## NiSnS3 in R3m
rev-vdW-DF2 results
enthalpy of formation: -0.4 eV per atom

## Si5C4Ge in P3m1, no. 156
PET-OMAD-S (machine-learned potential) results
enthalpy of formation: 0.0 eV per atom

## B2 TiZn in Pm-3m, no. 221, +1.6% (001) biaxial strain, out-of-plane dimension fixed
WC results
remark: without LO-TO splitting
highest Γ-point phonon frequency: 237 cm-1

## MgCdSSe in Pmm2, no. 25, (001) plane strained biaxially by -3%
GW (G0W0@PBE) results
computed bandgap: 2.7 eV

## MgCdIn4O8 in F-43m
SevenNet-l3i5 (machine-learned potential) results
polycrystalline P-wave velocity: 5.698 km/s
polycrystalline shear wave velocity: 2.829 km/s
Debye characteristic temperature from elastic data: 392.8 K

## silicon carbide (SiC) in P3m1, no. 156, sheared by +3.38% between the [0001] and [1-100] axes
HSE06@PBE results
computed bandgap: 2.5 eV
expt.: unstrained SiC (6H, P63mc): band gap 3.0 eV (300 K)

## TaW2Mo in P2/m, no. 10
EAM (force field) results
G_Hill: 122.8 GPa
polycrystalline Young's modulus (Hill): 319.1 GPa
ν_H: 0.299
polycrystalline P-wave velocity: 5.107 km/s
polycrystalline shear wave velocity: 2.733 km/s
Debye characteristic temperature from elastic data: 358.6 K

## NiSi2 in Fm-3m, -3% uniaxial strain along [110]
PET-MAD-S 1.6 (machine-learned potential) results
remark: without LO-TO splitting
highest Γ-point phonon frequency: 363 cm-1

## TlTaS3 in Pnma, no. 62, uniaxial [100] strain of +2.25%, laterally clamped
PBEsol results
computed bandgap: 0.3 eV
expt.: unstrained TlTaS3 (chain structure of edge-sharing double octahedra, Pnma): band gap 0.78 eV (powder, optical measurement)

## YMn6Sn6 in P6/mmm, +2.4% uniaxial strain along [0001]
PW91 results
net magnetic moment μ: 1.0 μB per atom

## L10 TiGa in P4/mmm, -2.4% uniaxial strain along [001]
MACE-MPA-0 (machine-learned potential) results
min. optical phonon freq. at Γ (imag. as negative): 173.2 cm-1

## Bi2TeI in R-3m
PBE+D3(BJ) results
average volume per atom: 37 Å³/atom